Computed values

hybrid DFT (HSE06) gives orthorhombic CoCrCuS4 (space group P222) (remark: doubtful) a computed band gap of 0.20 eV.

DFT-LDA gives a (010)-oriented orthorhombic CP2Sc4 surface (space group Pbam) (5.2 Å film) a computed band gap of 0.00 eV.

DFT (r2SCAN) predicts that a (100)-cut slab of CuGaPd (about 8 Å thick, with Ag for the outermost Cu) has a computed band gap of 0.00 eV.

HSEsol predicts that an isolated sheet of triclinic HHgI (space group P1) (2 layers) has a computed band gap of 2.42 eV.

HSEsol gives NiCu (space group Pnma) a computed band gap of 0.00 eV.

mBEEF predicts that the (100) surface of La4Pd2Ag5 (space group P2/m) (14.8 Å film) has a computed band gap of 0.00 eV.

HISS gives a (110)-oriented monoclinic GeO8Sc4 surface (space group C2/m) (8.9 Å film) a computed band gap of 5.65 eV.

EV93 predicts that tetragonal BiNPr2 (space group P4/nmm) has a computed band gap of 0.00 eV.

r2SCAN+SOC gives the (100) surface of LaIr2SnSb (space group P4/nmm) (4.4 Å film) a computed band gap of 0.00 eV.

DFT (r2SCAN) predicts that BaSrLa2Cu2S6 (space group Amm2) has a computed band gap of 1.65 eV.

hybrid DFT (HSE06) predicts that a (11-20)-oriented hexagonal GaGeN2Ti4 surface (space group P-6m2) (4.5 Å film) has a computed band gap of 0.00 eV.

DFT (PBEsol) predicts that the (110) surface of La4Pd2Sn5 (space group C2/m) (8.6 Å film) has a computed band gap of 0.00 eV.

r2SCAN+rVV10 predicts that a (11-20)-oriented AlB2-type molybdenum diboride surface (7.5 Å film) has a computed band gap of 0.00 eV. Experiment gives bulk MoB2 (hexagonal, P6/mmm) a band gap of 0 eV (metallic, no gap).

GW (G₀W₀@r2SCAN) gives a (010)-oriented monoclinic Ga2HgSe2 surface (space group C2/m) (5.6 Å film) a computed band gap of 2.50 eV.

SG4 predicts that the (10-10) surface of YCuIn (space group P-62m) (12.9 Å film) has a computed band gap of 0.00 eV.

hybrid DFT (HSE06) predicts that a (010)-cut slab of In3MgSn2 (about 14 Å thick (on the ordered crystal's own axes), with Sb for the outermost Sn) has a computed band gap of 0.00 eV.

HISS predicts that a (100)-oriented orthorhombic ordered PtGe0.5Si0.5 surface (space group Pmc21) (9.1 Å film) has a computed band gap of 0.00 eV.

DFT (PBEsol) gives a (100)-oriented tetragonal Sc3Se surface (space group I-4) (11.0 Å film) a computed band gap of 0.00 eV.

hybrid DFT (HSE06) predicts that the (110) surface of TiPdCuIn (space group F-43m) (8.9 Å film) has a computed band gap of 0.00 eV.

HISS gives the (001) surface of ZrTe2 (space group C2/m) (14.5 Å film) a computed band gap of 0.00 eV.

hybrid DFT (HSE06) predicts that LuTeH (space group P-6m2) has a computed band gap of 2.11 eV.

DFT (r2SCAN) gives a (110)-oriented tetragonal Pt2ScZn surface (space group P4/mmm) (7.0 Å film) a computed band gap of 0.00 eV.

DFT-LDA predicts that a (001)-oriented tetragonal Ir8W surface (space group I4/mmm) (3.8 Å film) has a computed band gap of 0.00 eV.

hybrid DFT (HSE06) gives a (10-10)-cut slab of CoGeNi (about 11 Å thick (on the ordered crystal's own axes)) a computed band gap of 0.00 eV.

hybrid DFT (HSE06) gives the (001) surface of IrBi2 (space group C2/m) (5.8 Å film) a computed band gap of 0.00 eV. Experiment gives bulk IrBi2 (phase not stated) a band gap of 0 eV (a metal, no gap).

HSEsol predicts that tetragonal HfMoZr (space group I4mm) has a computed band gap of 0.00 eV.

hybrid DFT (HSE06) gives monoclinic F6FeY (space group C2/m) a computed band gap of 5.07 eV.

DFT (PBEsol) predicts that the (101) surface of cassiterite (tin dioxide) (5.3 Å film) has a computed band gap of 0.97 eV. Experimentally, bulk SnO2 (rutile, P42/mnm) has a band gap of 3.7 eV (0 K).

PBEsol+DMFT gives tetragonal IrNiO4 (space group I41md) a computed band gap of 0.00 eV.

HISS gives the (11-20) surface of Ga2Al2NP3 (space group R3m) (7.3 Å film) a computed band gap of 2.63 eV.

DFT (r2SCAN) predicts that a (100)-oriented tetragonal ordered Mg0.5Zn0.5O surface (space group P-4m2) (8.1 Å film) has a computed band gap of 2.43 eV. Measurements on Mg0.5Zn0.5O (alloy, P63mc) find a band gap of 4.5 eV (film).

HISS predicts that tetragonal N2SbU2 (space group I4/mmm) has a computed band gap of 0.00 eV.